First-principles data

* monoclinic AgInZrSe3 (P2_1/m, monoclinic): GGA-PBEsol lowest optical phonon frequency at Γ (imaginary shown as negative) 35.62 cm^-1
* monoclinic SrCuLaSe3 (P2_1/m, monoclinic): GGA-PBEsol lowest optical phonon frequency at Γ (imaginary shown as negative) 40.15 cm^-1
* tetragonal Ti6Nb4CoPd (I4/mmm, tetragonal), +1% biaxial strain parallel to (110): GGA-PBEsol out-of-plane strain normal to (110) -1.415 %
* Ba2NF (R-3m), at 8 GPa: DD-RSH-CAM computed band gap 2.2 eV
* tetragonal Ru2Pt3Ag (P4/mmm, tetragonal): GGA-PBEsol lowest optical phonon frequency at Γ (imaginary shown as negative) 64.93 cm^-1
* rhombohedral HfZr3F8 (R3m, rhombohedral): rVV10 formation energy from the elements -2.9 eV/atom
* rock-salt SiC (Fm-3m): DFT-LDA density of states within about 0.2 eV of the Fermi energy 0.144 states/eV per atom, relative energy E_rel (reference: P63mc structure) 675.8 meV per atom, ⟨vF⟩ 4.733 10⁵ m/s
* Be4Te3O (P-43m): rMGGAC me* 0.41 m_e
* monoclinic NbMo3Pd8 (C2/m, monoclinic): mBEEF volume per atom 15 Å³ per atom
* triclinic AlSeH (P1, triclinic): BEEF-vdW volume per atom 23 Å³ per atom
* tetragonal RhPt2Zn3 (P4/mmm, tetragonal): GGA-PBEsol density of states within about 0.2 eV of the Fermi energy 0.222 states/eV per atom, Voigt–Reuss–Hill shear modulus 52.91 GPa, aggregate Young's modulus Y (VRH) 146.1 GPa, single-crystal elastic constant C11 224.8 GPa, single-crystal elastic constant C12 206.4 GPa, single-crystal elastic constant C13 176.4 GPa
* cubic PdGaSn (F-43m, cubic): HSE06 hybrid DFT (remark: without LO-TO splitting) maximum zone-center phonon frequency (no LO-TO splitting) 163 cm^-1
* monoclinic Lu2TiO5 (C2/c, monoclinic): GGA-PBEsol (remark: doubtful) direction-averaged hole mass mh (harmonic mean) 3.364 m_e
* hexagonal La2O3, -1% [1-100] uniaxial strain: vdW-DF-cx E_strained − E_unstrained 0.568 meV per atom, applied uniaxial stress (σ > 0 for tension) -1.108 GPa
* orthorhombic SrNbNO2 (Ima2, orthorhombic): HSE06 hybrid DFT computed band gap 2.8 eV; vs measured: SrNbNO2 (perovskite, I4/mcm): band gap 1.8 eV (powder, UV-vis diffuse reflectance spectroscopy)
* cubic MgHf3N4 (Pm-3m, cubic), [001]–[110] shear strain: +3.6%: HSE06 hybrid DFT density of states within about 0.2 eV of the Fermi energy 0.128 states/eV per atom, E_strained − E_unstrained 8.092 meV per atom, shear stress component 6.387 GPa
* trigonal C4VMo7 (P3m1, trigonal): PET-OMat-S (machine-learned potential) formation energy from the elements -0.2 eV/atom
* TiRhAu (C2/c), on the lattice of TiRhCu: r2SCAN meta-GGA (remark: without LO-TO splitting) maximum zone-center phonon frequency (no LO-TO splitting) 300 cm^-1
* MgTl2SiSe4 (I-42m), +1% biaxial strain in the (001) plane: PET-OMAD-S (machine-learned potential) E_strained − E_unstrained 0.841 meV per atom, half-trace of the in-plane stress tensor (compression negative) 0.510 GPa
* rhombohedral Ba2AuAs (R-3m, rhombohedral): PET-OMat-S (machine-learned potential) Debye temperature derived from elastic moduli 147.1 K
* B33 ZrAl: r2SCAN meta-GGA density of states within about 0.2 eV of the Fermi energy 0.607 states/eV per atom, ⟨vF⟩ 4.649 10⁵ m/s, Voigt–Reuss–Hill shear modulus 74.22 GPa, aggregate Young's modulus Y (VRH) 183.0 GPa, Poisson's ratio (Hill) 0.233, vL (polycrystal) 6.528 km/s
* ZrAuCuSn (Pmmm): PET-OMat-S (machine-learned potential) lowest optical phonon frequency at Γ (imaginary shown as negative) 52.66 cm^-1
* Cu3Au-type Cu3Pt: r2SCAN+rVV10 density of states within about 0.4 eV of the Fermi energy 0.443 states/eV per atom
* monoclinic Cd3ZnSe3Te (Pm, monoclinic), biaxially strained by -2.4% in the (010) plane, cell otherwise fixed: HSE06 hybrid DFT lowest optical phonon frequency at Γ (imaginary shown as negative) 32.75 cm^-1
* hexagonal CaZnOTe (P6_3mc, hexagonal): GGA-PBEsol me* 0.23 m_e
* CoNi2 (I4/mmm): r2SCAN meta-GGA density of states within about 0.2 eV of the Fermi energy 0.823 states/eV per atom, ⟨vF⟩ 3.929 10⁵ m/s, near-EF spin polarization -63.50 %, maximum spin magnetic moment on a single atom 1.975 μB
* hexagonal Ta4Co3 (P6/mmm, hexagonal): EAM (force field) single-crystal elastic constant C44 20.41 GPa, Poisson's ratio (Hill) 0.369, vL (polycrystal) 3.873 km/s, transverse elastic wave velocity in the polycrystal 1.766 km/s, Debye temperature derived from elastic moduli 240.2 K
* CsAuCdSe2 (Cmme), +1.5% biaxial strain in the (001) plane: GGA-PBEsol E_strained − E_unstrained 0.951 meV per atom, half-trace of the in-plane stress tensor (compression negative) 0.329 GPa
* monoclinic CaLaZn (Cm, monoclinic): HSE06 hybrid DFT volume per atom 31 Å³ per atom
* monoclinic Zr3Ti3C4 (C2, monoclinic): HSE06 hybrid DFT formation energy from the elements -0.7 eV/atom
* rhombohedral Mg2CdZn2O5 (R-3m, rhombohedral), +0.75% [1-100] uniaxial strain: PET-MAD-S 1.6 (machine-learned potential) volume per atom 10 Å³ per atom
* orthorhombic In4AlPAs4 (Imm2, orthorhombic): PET-OMat-S (machine-learned potential) (remark: without LO-TO splitting) maximum zone-center phonon frequency (no LO-TO splitting) 358 cm^-1